Computed values

ordered Hf0.5Zr0.5O2 (Cmmm, no. 65), +3% (001) biaxial strain by PBE -> atomic volume 14 A^3/atom
WSO6 (P4/mmm) by PBE -> atomic volume 12 A^3/atom
WO3 (Pm-3m) by PBEsol -> atomic volume 14 A^3/atom [observed: WO3 (P21/c): volume = 13.22 Å³/atom (diffraction)]
Li2SnWS6 (R3) by PBE -> atomic volume 22 A^3/atom
moissanite-6H (SiC), +1.5% (0001) biaxial strain by GFN1-xTB (tight binding) -> atomic volume 12 A^3/atom [observed: unstrained SiC (6-layer polytype, P63mc): volume = 10.36 Å³/atom (diffraction)]
tantalum tungsten nitride Ta2W3N5 (P-6m2, no. 187), +0.8% (0001) biaxial strain by PBE -> atomic volume 11 A^3/atom
Cs2Ge2Br3I3 (Pmmm, no. 47) by LDA -> atomic volume 35 A^3/atom
GeBiSb3Se7 (P3m1) by rev-vdW-DF2 -> atomic volume 27 A^3/atom
yttrium scandium indium nitride YSc2In2N5 (R3m, no. 160), +3% (0001) biaxial strain by PET-MAD-S 1.6 (machine-learned potential) -> atomic volume 13 A^3/atom
TeSe5 (C2), C2 order with 17% unlike pairs by PBE+D3(BJ) -> atomic volume 26 A^3/atom
cobalt palladium nickel germanide CoPdNi2Ge4 (Pm, no. 6) by PBEsol -> atomic volume 14 A^3/atom
Pt-In-Bi compound Pt2InBi (Pmn2_1, no. 31) by PBEsol -> atomic volume 20 A^3/atom
Cu-Al compound CuAl3 (P4/mmm, no. 123) by r2SCAN -> atomic volume 15 A^3/atom
SrHfO3 (Pnma) by PBEsol -> atomic volume 13 A^3/atom
Tm-Cr-Al compound TmCr4Al8 (I4/mmm, no. 139) by PBE -> atomic volume 15 A^3/atom
ordered Ge0.5Si0.5O2 (Cmmm, no. 65), +3% (001) biaxial strain by r2SCAN -> atomic volume 9 A^3/atom
cobalt gallium germanide Co4GaGe3 (Pmc2_1, no. 26), at a pressure of 3 GPa by PBE -> atomic volume 13 A^3/atom
Ba2Ag2PBi (P-6m2, no. 187) by PBE+D3 -> atomic volume 30 A^3/atom
fluorite PrO2 (Fm-3m), at 8 GPa by PET-OMat-S (machine-learned potential) -> atomic volume 15 A^3/atom [observed: PrO2 (Fm-3m) at ambient pressure: volume = 13.08 Å³/atom (diffraction)]
barium tantalum vanadium oxide Ba3Ta2VO9 (P-3m1, no. 164) by PBE+U -> atomic volume 14 A^3/atom
CdZnTe2 (Cm) by MACE-MPA-0 (machine-learned potential) -> atomic volume 33 A^3/atom
ordered In0.5Al0.5N (P3m1, no. 156), +3% strain applied along the [0001] axis by MACE-MPA-0 (machine-learned potential) -> atomic volume 13 A^3/atom
calcite-type SrCO3 (R-3c) by PBEsol+D3 -> atomic volume 14 A^3/atom [observed: SrCO3 (Pnma): volume = 12.76 Å³/atom (diffraction)]
cubic HgTe (F-43m, no. 216) by PET-OMat-S (machine-learned potential) -> atomic volume 37 A^3/atom [observed: volume = 33.50 Å³/atom (diffraction)]
Pt-Cu-Al compound PtCuAl4 (P4/mmm, no. 123), at a pressure of 2 GPa by EAM (force field) -> atomic volume 17 A^3/atom
PtNi4CuAl6 (Pm), +1% uniaxial strain along [010] by PBE -> atomic volume 13 A^3/atom
TiSiO4 (Cmmm, no. 65) by RPBE+U -> atomic volume 10 A^3/atom
Mo-Ru compound MoRu (P-6m2, no. 187) by vdW-DF-cx -> atomic volume 14 A^3/atom
ordered InP0.5As0.5 (R-3m, no. 166) by PET-OMat-S (machine-learned potential) -> atomic volume 22 A^3/atom
SC16 GaAs by GFN1-xTB (tight binding) -> atomic volume 22 A^3/atom [observed: GaAs (F-43m): volume = 22.59 Å³/atom (diffraction)]
barium sulfide Ba2S3 (I4_1md, no. 109), +1.5% strain applied along the [001] axis by SevenNet-0+D3(BJ) (machine-learned potential) -> atomic volume 29 A^3/atom
Ga2Al2SbAs3 (Cm, no. 8), +0.75% (010) biaxial strain by MACE-MPA-0 (machine-learned potential) -> atomic volume 25 A^3/atom